- Fe$_{3}$TeO$_{6}$ (space group R3): DFT-PBEsol density of states within about 0.2 eV of the Fermi level 1.011 states/eV per atom, spin polarisation near the Fermi level -25.92 %, largest spin moment on one atom 3.682 μB
- SiGa (space group I-4m2): PET-OMat-S (machine-learned potential) volume 17.2 Å³ per atom
- Mo$_{2}$SiGe$_{3}$ (space group Pm), at 15 GPa: DFT (r2SCAN) density of states within about 0.4 eV of the Fermi level 0.102 states/eV per atom
- Ga$_{3}$AlO$_{6}$ (space group Cm), at 4 GPa: DFT-PBE calculated smallest direct gap 2.784 eV [experiment: Al0.5Ga1.5O3 (alloy, monoclinic beta, C2/m): band gap = 5.15 eV (film, XPS energy loss onset)]
- W$_{3}$MoSe$_{8}$ (space group P6$_{3}$/mmc): HSE06@PBE calculated band gap 1.26 eV
- HfSnSi2O8 (space group Pm), +3% biaxial strain in the (001) plane, other dimensions held: HSE06@PBE calculated smallest direct gap 3.832 eV
- stannite Cu2MnSnS4 (space group I-42m), +1.5% biaxial strain in the (100) plane, other dimensions held: DFT-PBE mean distance to the nearest neighbour 2.373 Å, shortest distance from Cu to its first shell of neighbours 2.344 Å, longest distance from Cu to its first shell of neighbours 2.347 Å
- GaRu$_{2}$Al (space group Fm$\bar{3}$m): DFT (r2SCAN) (remark: without LO-TO splitting) highest zone-center phonon frequency 322 cm⁻¹